Simulation summary

At the r²SCAN level, CdPbTe2 (R-3m, rhombohedral) shows a shear modulus (Hill average) of 19.78 GPa, a Young's modulus (Hill average) of 52.13 GPa, an elastic constant C11 of 73.39 GPa, an elastic constant C12 of 34.74 GPa, an elastic constant C13 of 35.97 GPa and an elastic constant C33 of 69.54 GPa.
According to r2SCAN+D3(BJ), WSSe (P-3m1) (-2.4% biaxial strain in the (0001) plane) has a lattice constant a of 3.155 Å, a lattice constant c of 12.87 Å, a density of 8.827 g/cm³, a mean distance to the nearest neighbour of 2.434 Å, a shortest distance from W to its first shell of neighbours of 2.395 Å and a longest distance from W to its first shell of neighbours of 2.511 Å.
At the MS0 level, CaPdAlSi2 (I-4m2, tetragonal) (+3.6% equibiaxial strain in (100)) shows a density of states within about 0.2 eV of the Fermi level of 0.209 states/eV per atom, an energy relative to the unstrained cell of 28.23 meV/atom and a mean in-plane stress, positive in tension of 6.790 GPa.
At the HSEsol level, NiAu3 (I4/mmm, tetragonal) shows a calculated band gap of 0.0 eV.
At the r2SCAN+SOC level, Nb3VC2N2 (Pmm2, orthorhombic) shows a density of states within about 0.2 eV of the Fermi level of 0.454 states/eV per atom.
At the WC level, VZn3 (Fmmm, orthorhombic) shows a density of states within about 0.4 eV of the Fermi level of 0.724 states/eV per atom, a spin polarisation near the Fermi level of 57.07 % and a largest spin moment on one atom of 1.925 μB.
According to r²SCAN, Tl3AsO4 (thallous arsenate) (P63, hexagonal) has a static dielectric constant of 12.
At the r²SCAN level, LiAlSnS4 (I-4, tetragonal) (remark: without LO-TO splitting) shows a highest zone-center phonon frequency of 448 cm-1.
According to r²SCAN, Tl3AsSe3 (thallium arsenic selenide) (R3m, rhombohedral) (external pressure of 1 GPa) has a lowest optical phonon at the zone centre (negative if imaginary) of 18.77 cm⁻¹.
According to HSE06, Ca3N2 (tricalcium dinitride) (P-3m1, trigonal) (+1.2% equibiaxial strain in (10-10)) has a lattice constant c of 6.710 Å, a density of 2.831 g/cm³, a mean distance to the nearest neighbour of 2.395 Å, a shortest distance from Ca to its first shell of neighbours of 2.327 Å, a longest distance from Ca to its first shell of neighbours of 2.776 Å and a strain normal to the (10-10) plane of -1.384 %. When unstrained Ca3N2 (cubic, Ia-3) is measured, the density is 2.54 g/cm³.
According to GGA-PBEsol, TiMoAlN (P-6m2, hexagonal) has a volume of 13 Å³/atom.
At the GGA-PBEsol level, TiZrZn2 (Fm-3m) (on the lattice of HfZrZn2) (remark: doubtful) shows an electron-phonon coupling constant λ of 0.080 and an electrons' mean free path at 300 K of 14.91 nm.
According to PET-OMat-S+D3(BJ) (machine-learned potential), Ag2HgGeTe4 (I-42m) (remark: without LO-TO splitting) has a highest zone-center phonon frequency of 215 cm-1.
According to r²SCAN, MnFe2Pt3 (P2/m, monoclinic) (remark: not the ground state; without LO-TO splitting) has a highest zone-center phonon frequency of 247 cm-1.
According to r²SCAN, BeCd2Zn5Se8 (R3m, rhombohedral) (remark: without LO-TO splitting) has a highest zone-center phonon frequency of 532 cm-1.
At the GGA-PBEsol level, MgBeCd4Se2Te4 (C2, monoclinic) (+2% strain along [010], no Poisson relaxation) (remark: doubtful) shows a mean electronic relative permittivity of 7.940 and a long-wavelength refractive index (mean over directions) of 2.818.
According to r²SCAN, V2CGe (P63/mmc) (+3.38% shear strain between [1-100] and [11-20]) has a phonon-limited resistivity at 300 K of 28 μΩ cm. Experiment gives unstrained V2CGe (P63/mmc) a resistivity of 21 μΩ cm (295 K).
At the GGA-PBEsol level, Sr2CdSi (Amm2, orthorhombic) shows a bulk modulus of 34 GPa.
According to r²SCAN, Mg2Zn2S3Se (Pm, monoclinic) (-0.8% uniaxial deformation along [010]) has a longest distance from Se to its first shell of neighbours of 2.555 Å and a mean transverse strain of 0.247 %.
According to GGA-PBEsol, Al6As5Sb (P-4m2, tetragonal) has a lowest optical phonon at the zone centre (negative if imaginary) of 52.93 cm⁻¹.
At the GGA-PBEsol level, hexagonal gallium mononitride ([0001], [1-100] shear strain component = +3%) shows an energy relative to the unstrained cell of 2.916 meV/atom and a shear stress of 2.731 GPa.
According to BEEF-vdW, Ba3InO (Pm-3m, cubic) has a bulk modulus of 31 GPa.
At the r²SCAN level, Au3Li (P4/mmm, tetragonal) shows a resistivity times mean free path, ρλ (along c) of 14.62 10⁻¹⁶ Ω m².
According to BEEF-vdW, BaCaBiF (P4/nmm) has a formation energy of -2.0 eV/atom.